Calculated properties

ScCuTe₂ in C2/m
functional: r²SCAN+rVV10
density: 6.04 g/cm^3
ΔE vs. competing phases: 14 meV per atom
cohesive energy E_c: 4.25 eV atom⁻¹

CdHg₃Te₄(100) in P-43m, sites: 1
functional: the study of adsorption in the RPA (on RPBE's orbitals and r²SCAN+rVV10's structures)
O adsorption energy (RPA): 1.95 eV
S adsorption energy (RPA): 0.69 eV
adsorption energy difference (O minus S) in the random phase approximation: 1.26 eV

Gd₂PbO₂ in I4/mmm
functional: r2SCAN
B_0: 63 GPa

PbPd₅Si(112) in P4/mmm
functional: r2SCAN
E_vac − E_F: 4.65 eV

Ag2MoO4 in Fd-3m
functional: HSE06
calculated direct band gap: 3.65 eV
calculated fundamental gap including spin–orbit effects: 3.57 eV
density: 6.03 g/cm^3
ΔE vs. competing phases: -33 meV per atom
experimental value: optical gap = 3.38 eV (the highest of five samples, the lowest being 3.30 eV, at an unstated temperature, by diffuse reflectance, on a powder), density = 6.18 g/cm³

ZnMgSe₂ in P-4m2
functional: HSE06
calculated direct band gap: 2.94 eV

Rh₆TmSi₄ in P-6m2
functional: r2SCAN
formation energy of the most stable exchange antisite pair: 3.37 eV

NdZnSbO in P4/nmm, (102) surface
functional: r²SCAN+rVV10
remark: 4f levels left out
semilocal EA: 3.40 eV
E_vac − E_VBM (semilocal DFT): 3.85 eV

Mn₂Sc in Cmcm
functional: r2SCAN
density: 5.12 g/cm^3
ΔE vs. competing phases: 7 meV per atom
cohesive energy E_c: 3.63 eV atom⁻¹
electronic density of states at the Fermi level N(E_F): 0.76 per eV per atom

BeHg₃Te₄ in I-42m
functional: r²SCAN+rVV10
hydrogenic donor ionization energy E_D: 1.7 meV
donor Bohr radius: 226.8 angstrom
static dielectric constant for point-charge screening: 19.2

Zr₆CoCl₁₅ in Im-3m, neutral chlorine-site vacancy (V_Cl)
functional: r²SCAN+rVV10
total magnetic moment change ΔM upon vacancy formation: 0.00 μB

Mn₄Li₂₃NaCl₃₂ in C2/m
functional: r²SCAN+U
remark: the magnetic order is undecided
largest atomic magnetic moment: 4.48 μB
J_s: 0.00 T
energy change from FM to the most stable non-FM ordering: -1 meV per magnetic atom

BeRh₂V(331) in Fm-3m
functional: r2SCAN
surface energy σ: 2.29 J/m²

columbite-type calcium metaniobate
functional: r²SCAN+rVV10
calculated bandgap: 4.17 eV

aluminate sodalite Al₆Cd₄O₁₂Te
functional: r2SCAN
remark: no self-trapped carrier was found
self-trapping energy E_ST for electrons: 0.00 eV

MgBaSi in P4/nmm
functional: r2SCAN
formation energy from the elements: -0.48 eV atom⁻¹